Calculated properties

O8 Pt3 Sn1 (space group C2/m, No. 12) | WC | volume 11.1 Å³/atom
Ca3 S4 Sr1 (space group P4/mmm, No. 123) | PBEsol | hole eff. mass (directional harmonic avg.) 0.478 m_e | G_VRH 39.51 GPa | E_Hill 96.92 GPa | second-order elastic constant C11 108.6 GPa | second-order elastic constant C12 46.54 GPa
Ag3 Te4 V1 (space group P-43m, No. 215), ε_biax = -2% in the (110) plane | HISS (remark: without LO-TO splitting) | highest phonon wavenumber at q = 0 (without LO–TO splitting) 280 cm-1
Ca1 Si1 Zn1 (space group P4/nmm, No. 129) | PET-OMAD-S (machine-learned potential) | compression modulus 58 GPa
MnV4W (space group F-43m) | HSE06 | magnetization M 0.28 μB/atom
BeZn3Te4 (space group P-43m), -1.5% biaxial strain in the (001) plane | HSE06 | calculated energy band gap 2.69 eV
Si2 Sn1 (space group I41/amd, No. 141), in the unit cell of GeSi2 | SOGGA11 | DOS near E_F (about ±0.2 eV) 0.117 states/eV per atom
wurtzite boron phosphide | GFN1-xTB (tight binding) (remark: without LO-TO splitting) | highest phonon wavenumber at q = 0 (without LO–TO splitting) 789 cm-1; vs experimental value: BP (zinc blende, F-43m): highest zone-centre phonon 794 cm⁻¹ (300 K, Raman scattering)
kesterite-type Cu2MnGeS4 | LDA | highest spin moment of any atom 3.929 μ_B; vs experimental value: Cu2MnGeS4 (Pmn21): ordered moment 4.3 μB (for Mn, neutron diffraction)
Ag1 Al2 Ti1 (space group P4mm, No. 99) | PBEsol (remark: without LO-TO splitting) | highest phonon wavenumber at q = 0 (without LO–TO splitting) 313 cm-1
S3 Sn2 Te3 Zr1 (space group P3m1, No. 156) | HSE12s | calculated energy band gap 0.00 eV
B1 Ti2 (space group R3m, No. 160) | SevenNet-l3i5 (machine-learned potential) | volume 12.7 Å³/atom